Simulation summary

Within OFR2, TiNb2Mo3 (space group Cmmm) is found to have a DOS near E_F (about ±0.4 eV) of 1.077 states/eV per atom. Zr₃N (space group R3̄c) was studied in SevenNet-l3i5 (machine-learned potential), where its C44 equals 47.73 GPa, its maximum phonon frequency at Γ (simulation cell) equals 395.5 cm^-1, its Poisson's ratio (Hill) equals 0.346, its polycrystalline longitudinal sound velocity equals 5.539 km s⁻¹, its polycrystalline shear wave velocity equals 2.691 km s⁻¹ and its θ_D from elastic constants equals 340.5 K. A sheet of VSe₂H (bilayer, one layer rotated by 180°, Se directly above H) was studied in TASK, where its electron affinity (EA) equals 4.13 eV. Within optPBE-vdW, Bi₂Se₂ICl (space group P3m1) ((1,1) superlattice) is found to have a ΔH_f of -0.68 eV atom⁻¹. SrCaPd₂Ga (space group P2) ((2,2) superlattice) was studied in PET-OMat-S (machine-learned potential), where its atomic volume equals 23.5 Å3/atom. Within PET-OMat-S (machine-learned potential), HfZrCN (space group P3̄m1) ((4,4) superlattice) is found to have an isotropic shear modulus μ (Hill approximation) of 151.9 GPa, a Hill Young's modulus E_H of 371.1 GPa, a Poisson's ratio (Hill) of 0.221, a polycrystalline longitudinal sound velocity of 6.547 km s⁻¹, a polycrystalline shear wave velocity of 3.917 km s⁻¹ and a θ_D from elastic constants of 557.6 K. Within PET-MAD-S 1.6+D3(BJ) (machine-learned potential), phosphorus nitride dichloride (space group Cmc2₁) is found to have an atomic volume of 22.6 Å3/atom. In experiments on PNCl2 (Pnma), the volume is 22.48 Å³/atom (120 K, diffraction). Fe2TiSi (space group Fm-3m) was studied in GGA-PBEsol, where its atomic volume equals 11.1 Å3/atom. Within r²SCAN, Pt2CuAl3 (space group Cmmm) is found to have a density ρ of 10.63 g/cm3, a mean nearest-neighbour (NN) spacing of 2.610 angstrom, a cell parameter a of 4.153 angstrom, a unit-cell parameter b of 12.48 angstrom, a cell length c of 3.222 angstrom and an average nearest-neighbor distance around Pt (CN = 14) of 2.809 angstrom. Within PET-OMat-S (machine-learned potential), IrSnS (space group P2₁/c) is found to have a ΔH_f of -0.43 eV atom⁻¹. Within r²SCAN, Hf3Zr3MnInBi (space group P-6) (1 + 1 superlattice) is found to have a ΔH_f of -0.17 eV atom⁻¹. Within PET-OMAD-S (machine-learned potential), Al₆BiSbTe₄ (space group P4/nmm) ((2,2) superlattice) is found to have a compression modulus of 58 GPa. EuZnGe (space group P6₃/mmc) was studied in r²SCAN, where its DOS near E_F (about ±0.4 eV) equals 2.095 states/eV per atom, its spin polarization near the Fermi level equals 96.16 % and its maximum site-projected spin moment equals 6.486 Bohr magnetons. NbCuNi (space group Imma) ((1,1) superlattice) was studied in r²SCAN, where its atomic volume equals 13.1 Å3/atom. Pd₂In₃Ga (space group Pn3̄m) was studied in PET-MAD-S 1.6 (machine-learned potential), where its compression modulus equals 89 GPa. Within vdW-DF2, CdNiSn₂N₄ (space group I4̄) ((1,1) superlattice) (remark: doubtful: it includes the strain energy of another functional's geometry) is found to have a ΔH_f of 0.31 eV atom⁻¹. Mo2AlN (space group P-6m2) was studied in r²SCAN, where its DOS near E_F (about ±0.4 eV) equals 0.629 states/eV per atom. Cr3Mo3Ge2 (space group R-3) (2 + 2 superlattice) was studied in HSE, where its DOS near E_F (about ±0.4 eV) equals 0.477 states/eV per atom. Within BEEF-vdW, CrCoCuIn (space group P4/nmm) (1 + 1 superlattice) is found to have a ΔH_f of 0.21 eV atom⁻¹. VCrSnC (space group P3̄m1) was studied in PET-OMat-S (machine-learned potential), where its atomic volume equals 13.3 Å3/atom. Within MS2, CoPtNiSi₃ (space group R3m) (remark: doubtful: it includes the strain energy of another functional's geometry) is found to have a ΔH_f of -0.22 eV atom⁻¹. Within r²SCAN, ZnSiAsP (space group P-4) (2 + 2 superlattice) is found to have a hole effective mass m_h* harmonically averaged over directions of 0.270 m₀. A sheet of Sc2Se3 (two layers, parallel, Se over a deeper Se) was studied in r²SCAN+D3(BJ), where its E_vac − E_VBM equals 6.65 eV. HfCuGa (space group P6₃/mmc) was studied in r²SCAN+SOC, where its ΔH_f equals -0.42 eV atom⁻¹.